Within LDA, orthorhombic Li5PS4Cl2 (space group Amm2, orthorhombic) ([010] axis strained uniaxially by -3%) is found to have an electron effective mass of 1.21 m₀.
monoclinic ZnBr3 (space group C2, monoclinic) was studied in LDA (remark: doubtful), where its electron effective mass equals 1.19 m₀.
Pb8S5Se3 (space group Cm) (Cm order with 42% unlike pairs) was studied in r²SCAN (remark: doubtful), where its electron effective mass equals 0.16 m₀.
Within PBEsol, SrO (space group P63/mmc) (-2% biaxial strain in the (11-20) plane) (remark: doubtful) is found to have an electron effective mass of 0.69 m₀. In experiments on unstrained SrO (Fm-3m), the electron mass is 0.77 m_e (polaron, Hall mobility).
Within rSCAN, hexagonal TiO2 (space group P6_3/mmc, hexagonal) is found to have an electron effective mass of 1.04 m₀. In the lab, TiO2 (anatase, I41/amd) shows an electron mass of 1 m_e (approximate).
C7H8Se (space group P21) was studied in r2SCAN+D3(BJ), where its electron effective mass equals 1.52 m₀.
Pb2Hg3S4Se (space group Imm2) was studied in r²SCAN (remark: doubtful), where its electron effective mass equals 0.43 m₀.
trigonal Bi2S3 (space group P31c, trigonal) (ε_biax = +1.6% in the (0001) plane) was studied in r²SCAN, where its electron effective mass equals 0.27 m₀. When Bi2S3 (Pnma) is measured, the electron mass is 0.76 m_e (polycrystal, 3.4e+19 carriers per cm³, 295 K).
orthorhombic C7BrF4N (space group Pna2_1, orthorhombic) (under 3 GPa) was studied in r2SCAN+D3(BJ)+SOC, where its electron effective mass equals 2.81 m₀.
Within PBEsol, monoclinic ScLaY2S6 (space group C2/m, monoclinic) is found to have an electron effective mass of 0.50 m₀.
Within r²SCAN, Cd3Zn5S6Te2 (space group P3m1) is found to have an electron effective mass of 0.16 m₀.
Within r2SCAN+D3(BJ), monoclinic La6SiC2I6 (space group C2/m, monoclinic) (remark: doubtful) is found to have an electron effective mass of 0.69 m₀.
orthorhombic CuBiBaSe3 (space group Cmcm, orthorhombic) (with the lattice vectors of BaBiCuTe3) was studied in PBEsol (remark: doubtful), where its electron effective mass equals 0.29 m₀.
Within mBJ, γ-Ge3N4 (space group Fd-3m) is found to have an electron effective mass of 0.40 m₀.
Within PBEsol+D3(BJ), monoclinic C4H8N2S2 (space group C2/c, monoclinic) (under 6 GPa) is found to have an electron effective mass of 1.63 m₀.
Within r²SCAN, monoclinic InBi2S4I (space group C2/m, monoclinic) (ε_biax = -3% in the (001) plane) is found to have an electron effective mass of 0.38 m₀.
Within LDA, trigonal Sn2CaS3 (space group P-3m1, trigonal) (remark: doubtful: the gap is so narrow that the bands may be inverted) is found to have an electron effective mass of 0.17 m₀.
Mo4Te7Se (space group Cm) (-3.6% biaxial strain in the (100) plane) was studied in rev-vdW-DF2 (remark: doubtful), where its electron effective mass equals 0.41 m₀.
Within SOGGA, tetragonal BiCaBaF (space group P4/nmm, tetragonal) is found to have an electron effective mass of 0.71 m₀.
tetragonal Nb2La2PbO9 (space group I4/mmm, tetragonal) was studied in LAK, where its electron effective mass equals 0.49 m₀.
Within r2SCAN+D3(BJ), C6H14Cl4CoP2 (space group P21/c) (remark: doubtful) is found to have an electron effective mass of 7.56 m₀.
Within mTASK, monoclinic Be2Si2PAs3 (space group C2, monoclinic) is found to have an electron effective mass of 0.36 m₀.
Within r²SCAN, orthorhombic Nb2BaO6 (space group Pbcn, orthorhombic) (remark: doubtful) is found to have an electron effective mass of 3.60 m₀.
Within LDA, tetragonal AsH4Br (space group P4/nmm, tetragonal) is found to have an electron effective mass of 0.56 m₀.
Within HLE16, orthorhombic HfZnCuLiS4 (space group P222, orthorhombic) ([010] axis strained uniaxially by -1%) is found to have an electron effective mass of 0.75 m₀.
Within r2SCAN+D3(BJ), orthorhombic Au2GeSe3 (space group Cmc2_1, orthorhombic) (+1.5% biaxial (100) strain at constant perpendicular cell length) is found to have an electron effective mass of 0.38 m₀.
Within PBEsol, triclinic GaAlIn2Se6 (space group P1, triclinic) ([001] axis strained uniaxially by +2.25%) is found to have an electron effective mass of 0.13 m₀.
Within HSEsol+SOC, orthorhombic ZnCs2Si (space group Cmcm, orthorhombic) is found to have an electron effective mass of 0.49 m₀.
monoclinic C8H2I4O4 (space group C2/m, monoclinic) (under 4.5 GPa) was studied in HSE06+D3, where its electron effective mass equals 0.97 m₀.
Within rev-vdW-DF2, nitronium nitrate (N2O5) (space group P63/mmc) is found to have an electron effective mass of 8.12 m₀.
Pb4Cd2O4BrCl3 (space group P1) was studied in r2SCAN+rVV10, where its electron effective mass equals 0.47 m₀.
Within PBEsol, monoclinic AgCNS is found to have an electron effective mass of 0.55 m₀.